orthorhombic BeZn2S2Se (Imm2, No. 44) / PBEsol / static permittivity: 9
Sn3SiC4 (P-43m), +2.4% biaxial strain in the (001) plane / HSE06 / computed band gap: 2.2 eV
MnRuPtGa (F-43m) / PBE / lattice constant a: 6.104 Å / density: 12.29 g/cm³ / mean distance to the nearest neighbour: 2.643 Å
tetragonal ZrNi4As2 (P42/mnm, No. 136), (001) biaxial strain, ε = -2% / r2SCAN / density of states within about 0.4 eV of the Fermi level: 0.653 states/eV per atom
Co3Fe (P-6m2) / PBEsol (remark: doubtful: it includes the strain energy of another functional's geometry) / energy of formation: 0.1 eV per atom
orthorhombic Pb3ZrTi2O9 (Cmmm, No. 65) / SevenNet-0 (machine-learned potential) (remark: without LO-TO splitting) / top optical phonon: 784 cm⁻¹
trigonal ordered In0.5Al0.5Sb (P3m1, No. 156), (0001) biaxial strain, ε = -1% / PBEsol / lattice constant a: 4.425 Å / lattice constant c: 7.402 Å / density: 5.097 g/cm³ / mean distance to the nearest neighbour: 2.701 Å / shortest distance from Sb to its first shell of neighbours: 2.671 Å / longest distance from Sb to its first shell of neighbours: 2.818 Å
rhombohedral NaBiSeTe (R3m, No. 160) / HSE06@PBE / computed smallest direct gap: 1.972 eV
tetragonal Ba2LaAu3O6 (P4/mmm, No. 123) / MACE-MPA-0 (machine-learned potential) / lowest optical phonon at the zone centre (negative if imaginary): -90.66 cm⁻¹
orthorhombic Pb2BiTaO6 (Amm2, No. 38) / PBE / computed smallest direct gap: 2.038 eV
tetragonal Er2CH2 (I-4m2, No. 119) / PBEsol / energy of formation: -0.1 eV per atom
tetragonal CaAgNiP2 (I-4m2, No. 119) / MACE-MPA-0 (machine-learned potential) / volume: 17 Å³ per atom
10H-SiC (P3m1), +1% uniaxial strain along [1-100] / GFN1-xTB (tight binding) / volume: 11 Å³ per atom [expt.: unstrained SiC (P3m1): volume 10.34 Å³/atom (diffraction)]
zincblende GaN (F-43m, No. 216) / HSE06 / computed smallest direct gap: 2.784 eV [expt.: band gap 3.3 eV (cubic)]
cubic Co3LaB (Pm-3m, No. 221) / PBE / net moment: 0.1 μB per atom
monoclinic HfZr4V2N7 (Cm, No. 8) / PET-MAD-S 1.6 (machine-learned potential) / lowest optical phonon at the zone centre (negative if imaginary): 95.42 cm⁻¹
tetragonal MgGeO2 (P4/nmm, No. 129) / vdW-DF-cx / energy of formation: -1.8 eV per atom
orthorhombic GeSiCSn (Pmn21, No. 31), +3% [100] uniaxial strain / SevenNet-l3i5 (machine-learned potential) / volume: 18 Å³ per atom
rhombohedral CoAsO3 (R3c, No. 161) / MACE-MPA-0 (machine-learned potential) (remark: doubtful: it relaxed to a cell whose proportions differ from the given one's by over 8%) / volume: 14 Å³ per atom
rhombohedral Gd2Cu5Zn2 (R-3m, No. 166) / PBE+U / lattice constant a: 5.231 Å / lattice constant c: 37.93 Å
β-Zn2V2O7 (C2/m), -1.2% uniaxial strain along [100] / rSCAN / mean electron mass: 1.45 electron masses
tetragonal BaCaLuAsO6 (P4/nmm, No. 129) / HSE06 (remark: doubtful: it includes the strain energy of another functional's geometry) / energy relative to the F-43m order: -15.58 meV/atom
NaMgSb (P4/nmm) / PBE0@PBE / computed smallest direct gap: 2.361 eV
Sn3Ge (P3m1) / vdW-DF / energy of formation: 0.1 eV per atom